Simulation summary

When Ga1 Nb5 Sn2 [#140] is calculated with PBE, the calculated band gap is 0.00 eV. When Ga1 Nb5 Sn2 (I4/mcm) is measured, the band gap is 0 eV (a metal, no gap).
We ran HSE06+D3 on pyrargyrite Ag3SbS3 and found that its calculated band gap is 1.42 eV. In experiments on it, the optical gap is 1.93 eV (pyrargyrite, single crystal, 300 K, synthetic crystal, absorption edge).
We ran HSE06 on NaGaO2 [I-42d] and found that its calculated band gap is 4.53 eV.
We ran r2SCAN+rVV10 on Cl6 K2 Pb1 [#14] and found that its calculated band gap is 1.93 eV.